Lattice constant c: calculated and measured

### beta-Si3N4 (P63/m)
| source | value | notes |
|---|---|---|
| r2SCAN | 2.905 Å | calculated |
| HSE06 | 2.903 Å | calculated |
| LDA | 2.898 Å | calculated |
| PBE | 2.926 Å | calculated |
| PBEsol | 2.911 Å | calculated |
| measured | 2.911 Å | hexagonal, 298 K, hexagonal form with the shorter c axis |
| measured | 2.91 Å | β |
| measured | 2.906 Å | 295 K, diffraction |
| measured | 2.92 Å | β |

### matlockite-type EuOCl
| source | value | notes |
|---|---|---|
| PBEsol | 6.709 Å | calculated |
| measured | 6.695 Å | PbFCl type |

### La3TiSb5 (P63/mcm)
| source | value | notes |
|---|---|---|
| r2SCAN | 6.333 Å | calculated |
| PBEsol | 6.226 Å | calculated |
| measured | 6.278 Å | 295 K, powder X-ray diffraction |

### corundum-type Lu2S3
| source | value | notes |
|---|---|---|
| r2SCAN | 18.21 Å | calculated |
| PBEsol | 18.02 Å | calculated |
| measured | 18.16 Å | ε, Al2O3 structure |
| measured | 18.21 Å | Al2O3 type |

### bennesherite (Ba2FeSi2O7)
| source | value | notes |
|---|---|---|
| PBE+U | 5.407 Å | calculated |
| measured | 5.34 Å | 300 K, powder XRD |
| measured | 5.334 Å | 1.7 K, neutron powder diffraction |

### La3Ga5SnO14 (P321)
| source | value | notes |
|---|---|---|
| HSE06 | 5.163 Å | calculated |
| r2SCAN | 5.167 Å | calculated |
| measured | 5.146 Å | diffraction |

### W2Ga5 (P4/mbm)
| source | value | notes |
|---|---|---|
| PBEsol | 2.702 Å | calculated |
| measured | 2.674 Å | tetragonal Hg5Mn2-type, high-pressure synthesised phase |

### Tl2CdGeSe4 (I-42m)
| source | value | notes |
|---|---|---|
| r2SCAN | 6.788 Å | calculated |
| HSE06 | 6.805 Å | calculated |
| measured | 6.723 Å | powder X-ray diffraction |